Ba2Sr2CuPdO4Se2 (I-4m2) by LAK -> density of states within about 0.4 eV of the Fermi level 0.333 states/eV per atom
BaMgAu2 (R-3m) by HSE06 hybrid DFT (remark: without LO-TO splitting) -> top optical phonon 241 cm-1
thortveitite-type Sc2Ge2O7 (C2/m) by HSE06 hybrid DFT -> computed band gap 6.3 eV
cinnabar-type HgSe (P3221), +1.5% biaxial strain in the (11-20) plane by r²SCAN+D3(BJ) -> energy relative to the unstrained cell 1.776 meV/atom, mean in-plane stress, positive in tension 0.694 GPa
CaAuP (Amm2) by TM -> density of states within about 0.4 eV of the Fermi level 0.243 states/eV per atom
Zr3Cu2 (I4/mmm) by HSE12s -> computed band gap 0.0 eV
Hf2TiN2 (R3m), on the lattice of Hf2ZrN2 by DFT (PBEsol) -> resistivity times mean free path, ρλ (along c) 16.72 10⁻¹⁶ Ω m²
ullmannite-type IrBiSe by HSE06 hybrid DFT -> computed smallest direct gap 1.619 eV
TaSn3S5Se3 (Pm), on the lattice of VSn3S5Se3 by r²SCAN+rVV10 -> density of states within about 0.4 eV of the Fermi level 0.165 states/eV per atom
In2Ga2As3Sb (P3m1), -0.8% uniaxial strain along [1-100] by r2SCAN meta-GGA -> volume 27 Å³/atom
Rb3La3S3Te2Se (Cm) by BEEF-vdW -> computed band gap 2.1 eV
Ga5AlN2P4 (P3m1) by DFT (PBEsol) (remark: without LO-TO splitting) -> top optical phonon 616 cm-1
ZnAl4As4S (R3m) by HSE06 hybrid DFT -> computed band gap 2.1 eV
BaLaAu2Sn2 (P-3m1), +0.5% uniaxial strain along [0001] by SevenNet-0 (machine-learned potential) -> energy relative to the unstrained cell 0.056 meV/atom, uniaxial stress, positive in tension 0.124 GPa
Mg3STe2 (Imm2) by HSE06 hybrid DFT -> lattice constant a 4.374 Å, lattice constant b 13.18 Å, lattice constant c 6.156 Å, density 3.370 g/cm³, mean distance to the nearest neighbour 2.575 Å, mean distance from Mg to its 4 nearest neighbours 2.686 Å
MgCdZn2Te4 (P3m1) by r2SCAN meta-GGA -> volume 32 Å³/atom
Zr4Sc2C3 (C2/m) by HSE06 hybrid DFT (remark: without LO-TO splitting) -> top optical phonon 587 cm-1
RbLiWO4 (I-4), -2.4% uniaxial strain along [001] by r²SCAN0 -> computed band gap 7.7 eV
Ag2Cu3Al2 (C2/m), -3% uniaxial strain along [001] by DFT (PBEsol) (remark: doubtful: it relaxed to a cell whose proportions differ from the given one's by over 8%; without LO-TO splitting) -> top optical phonon 278 cm-1
Ti2Si5C7 (R3m) by DFT (PBEsol) (remark: doubtful) -> static permittivity 16
Mg3CdO4 (R-3m) by MACE-MPA-0 (machine-learned potential) -> elastic constant C44 72.30 GPa, Poisson's ratio (Hill average) 0.258, longitudinal speed of sound in a polycrystal 7.210 km/s, transverse speed of sound in a polycrystal 4.119 km/s, elastic Debye temperature 620.2 K
Hf2ZrWN4 (P3m1) by MACE-MPA-0 (machine-learned potential) -> elastic constant C44 125.1 GPa, Poisson's ratio (Hill average) 0.280, longitudinal speed of sound in a polycrystal 5.774 km/s, transverse speed of sound in a polycrystal 3.192 km/s, elastic Debye temperature 470.3 K
BaAgCuZn (R3m) by SevenNet-l3i5 (machine-learned potential) -> shear modulus (Hill average) 13.32 GPa, Young's modulus (Hill average) 36.27 GPa, elastic constant C11 77.82 GPa, elastic constant C12 39.71 GPa, elastic constant C13 31.03 GPa, elastic constant C33 49.10 GPa
CsBaCl3 (P4/mbm) by HSE06 hybrid DFT -> highest zone-centre vibration of the computed cell 212.6 cm⁻¹
Al2Ga2As3Sb (Amm2) by HSE03 -> volume 24 Å³/atom
VMoSi4 (C2/m), on the lattice of TaMoSi4 by HSE06 hybrid DFT -> density of states within about 0.2 eV of the Fermi level 0.299 states/eV per atom
Bi2Te2S (C2/m) by r²SCAN+D4 -> volume 32 Å³/atom; vs experiment: Bi2Te2S (R-3m): volume 32.48 Å³/atom (diffraction)
Sn2Si2CGe3 (Amm2) by SCAN -> density of states within about 0.2 eV of the Fermi level 0.114 states/eV per atom
Ga3AlPAs3 (Amm2), -0.75% biaxial strain in the (001) plane by HSE06 hybrid DFT -> computed band gap 1.8 eV
Ta3In (Pm-3n) by HSE06 hybrid DFT -> energy of formation 0.1 eV/atom
ZrTaSnS6 (P3m1) by rVV10 -> volume 22 Å³/atom
cadmium sulfide (R3m), +0.75% biaxial strain in the (0001) plane by mBJ -> computed smallest direct gap 2.643 eV; vs experiment: unstrained CdS (hexagonal, P63mc): band gap 2.42 eV